Computed values

When ZrTa₃AlC₅ (R3m, rhombohedral) (-2.25% [0001] uniaxial strain) is calculated with MACE-MPA-0 (machine-learned potential), the volume is 11.2 Å³/atom.
When SrCaF₄ (R-3m, rhombohedral) is calculated with PBE+D3(BJ), the volume is 15.2 Å³/atom.
When Sc₃YN (Pm-3m, cubic) is calculated with PET-OMat-S (machine-learned potential), the volume is 20.1 Å³/atom.
Experimentally, HgSe (F-43m) has a volume of 28.07 Å³/atom (diffraction). When wurtzite mercury selenide (P6₃mc, hexagonal) is calculated with r²SCAN+rVV10, the volume is 29.3 Å³/atom.
We ran MACE-MPA-0 (machine-learned potential) on HfTiSiGe (Pmm2) (remark: doubtful) and found that its volume is 16.9 Å³/atom.
We ran GGA-PBEsol on orthorhombic zinc silicon nitride (Pna2₁, orthorhombic) ((010) biaxial strain, ε = +1.6%) and found that its volume is 10.5 Å³/atom.
We ran GGA-PBE on Hf₄S₇Se (R3m, rhombohedral) (remark: doubtful) and found that its volume is 23.8 Å³/atom.
In experiments on unstrained SnO2 (P42/mnm), the volume is 11.91 Å³/atom (diffraction). We ran r²SCAN on anatase-type SnO2 (I41/amd) (+2.4% biaxial strain in the (001) plane) and found that its volume is 13.9 Å³/atom.
When Nb₂CN (P4/mmm, tetragonal) is calculated with SevenNet-0 (machine-learned potential), the volume is 11.2 Å³/atom.
In the lab, Ni3Fe (Pm-3m) shows a volume of 11.14 Å³/atom (diffraction). When L12 Ni₃Fe (Pm-3m, cubic) is calculated with GGA-PBEsol, the volume is 10.6 Å³/atom.
When In3GaSe4 (I-42m) is calculated with CHGNet 0.3.0 (machine-learned potential), the volume is 28.0 Å³/atom.
When MoReTe4 (P-6m2) (at 3 GPa) is calculated with PBE+D3(BJ), the volume is 22.4 Å³/atom.
When zinc tin nitride (ZnSnN₂) (Ima2, orthorhombic) is calculated with PET-OMat-S+D3(BJ) (machine-learned potential), the volume is 13.6 Å³/atom.
We ran rev-vdW-DF2 on BaGeF₂I₂ (R-3m, rhombohedral) and found that its volume is 28.1 Å³/atom.
When iron(III) tantalate (FeTaO₄) (P2₁/c, monoclinic) (-1.2% [100] uniaxial strain) is calculated with GGA-PBE, the volume is 11.3 Å³/atom.
When Tl₂LiInCl₆ (P-3m1, trigonal) (+2% [0001] uniaxial strain) is calculated with GGA-PBE, the volume is 29.4 Å³/atom.
In the lab, unstrained SiO2 (Cc) shows a volume of 14.74 Å³/atom (diffraction). We ran non-SCC DFTB (tight binding) on silica (SiO₂) (Cc, monoclinic) (+3% [010] uniaxial strain) and found that its volume is 14.7 Å³/atom.
When Hf₃TiAlSi₃ (Pm, monoclinic) is calculated with GGA-PBEsol, the volume is 16.7 Å³/atom.
When Ge₂HfTiO₆ (P4/mmm, tetragonal) is calculated with MACE-MPA-0 (machine-learned potential), the volume is 12.9 Å³/atom.
As measured, KBiO2 (C2/c) at ambient pressure has a volume of 18.92 Å³/atom (diffraction). We ran BLYP on KBiO₂ (R-3m, rhombohedral) (at 7.5 GPa) and found that its volume is 17.0 Å³/atom.
When SnGeSi (Pmm2) is calculated with r²SCAN, the volume is 25.5 Å³/atom.
We ran GGA-PBE on Zr₆CN₃ (R3, rhombohedral) and found that its volume is 14.7 Å³/atom.
Experimentally, HFeO2 (Cmc21) at ambient pressure has a volume of 9.31 Å³/atom (diffraction). When HFeO₂ (P-1, triclinic) (at 4 GPa) is calculated with revTPSS, the volume is 8.7 Å³/atom.
Experiment gives Cs2WCl6 (Fm-3m) a volume of 29.87 Å³/atom (293 K, diffraction). We ran GGA-PBEsol on vacancy-ordered double perovskite Cs2WCl6 (Fm-3m) and found that its volume is 28.8 Å³/atom.
When BaSrZrTiO6 (P42/m) is calculated with GGA-PBEsol, the volume is 13.2 Å³/atom.
We ran PBE+D3(BJ) on InGa₃Se₃S (P3m1, trigonal) and found that its volume is 24.7 Å³/atom.
In experiments on KBe2BO3F2 (R32), the volume is 11.78 Å³/atom (diffraction). We ran SevenNet-0 (machine-learned potential) on KBe₂BO₃F₂ (R32, rhombohedral) (initial space group R32) and found that its volume is 12.3 Å³/atom.
When D022 titanium trialuminide is calculated with CHGNet 0.3.0 (machine-learned potential), the volume is 16.0 Å³/atom.
We ran Tersoff (force field) on SiGe (Cm) (+1.2% uniaxial strain along [010]) and found that its volume is 21.4 Å³/atom.
When Sc2Nb2AuAg (P-1) (C2/m order) is calculated with GGA-PBE, the volume is 19.5 Å³/atom.
Measurements on Li3AuO3 (P42/mnm) find a volume of 10.60 Å³/atom (diffraction). We ran GGA-PBE on Li₃AuO₃ (P4₂/mnm, tetragonal) and found that its volume is 10.9 Å³/atom.
We ran GGA-PBE on ZrMoN₂ (R-3m, rhombohedral) and found that its volume is 11.1 Å³/atom.